| compound | space group | case | theory | result | measured |
|---|---|---|---|---|---|
| RuTa2N3 | No. 143 | - | DFT (PBEsol) | energy of formation -0.75 eV per atom | - |
| Co5Ir5Ru2 | No. 156 | -0.75% biaxial strain parallel to (0001) | DFT (PBEsol) | volume 12.5 Å³ per atom | - |
| Al2Zn2O5 | No. 194 | at a pressure of 4 GPa | DFT (PBEsol) | lattice constant a 3.065 Å; lattice constant c 22.17 Å; density 4.875 g/cm³; mean distance to the nearest neighbour 1.902 Å; shortest distance from O to its first shell of neighbours 1.769 Å; longest distance from O to its first shell of neighbours 1.990 Å | - |
| NbZrPb2O6 | No. 99 | -1.2% biaxial strain parallel to (001) | DFT (PBE) | density of states within about 0.2 eV of the Fermi level 0.274 states/eV per atom | - |
| AlB2As3 | P-3m1 | at 1 GPa | PET-OMAD-S+D3(BJ) (machine-learned potential) | volume 15.4 Å³ per atom | - |
| TlSe-type TlInS2 | I4/mcm | - | WC | volume 24.5 Å³ per atom | TlInS2 (P63/mmc): volume 23.43 Å³/atom (diffraction) |
| Zn2Mg3O5 | No. 166 | at a pressure of 8 GPa | DFT (PBEsol) | mean electron mass 0.32 electron masses | - |
| Zr2MoCN2 | P3m1 | - | DFT (PBEsol) | density of states within about 0.2 eV of the Fermi level 0.401 states/eV per atom | - |
| zinc germanium nitride | No. 156 | fixed ZnSnN2 cell | DFT (PBE) | density of states within about 0.2 eV of the Fermi level 0.081 states/eV per atom | - |
| Fe2BiAlO6 | No. 146 | under uniaxial strain of +0.75% in the [0001] direction | DFT (PBEsol) | mean electron mass 1.66 electron masses | - |
| HfTa2NbO8 | Imm2 | - | MACE-MPA-0 (machine-learned potential) | shear modulus (Hill average) 74.12 GPa; Young's modulus (Hill average) 201.2 GPa; Poisson's ratio (Hill average) 0.357; longitudinal speed of sound in a polycrystal 6.240 km/s; transverse speed of sound in a polycrystal 2.940 km/s; elastic Debye temperature 426.9 K | - |
| B-vanadium pentoxide | - | - | PET-OMat-S (machine-learned potential) | volume 10.7 Å³ per atom | V2O5 (Pmmn): volume 12.80 Å³/atom (292 K, diffraction) |
| Ga2AlAs3 | Cc | - | DFT (PBE) | mean electron mass 0.06 electron masses | - |
| AlGaSc2 | No. 65 | +0.8% biaxial strain parallel to (100) | optB86b-vdW | calculated band gap 0.00 eV | - |
| GeSiCSn | No. 8 | under uniaxial strain of +1.5% in the [001] direction | DFT (PBE) | density of states within about 0.2 eV of the Fermi level 0.285 states/eV per atom | - |
| W3MoO12 | R-3 | +2% biaxial strain in the (11-20) plane, other dimensions held | DFT (PBE) | mean in-plane stress, positive in tension 9.524 GPa | - |